First-principles data

Crystal	Symmetry	Case	Theory	Computed E_gap [eV]	measured
C12H28NiP2Se4	P21/c	at 1.5 GPa	HSE06	2.97	-
Sn2Ge3Se5	Immm	+3% (001) biaxial strain	LDA	0.00	Sn0.40Ge0.60Se (Pnma): band gap = 1.05 eV (nanostructure, diffuse reflectance)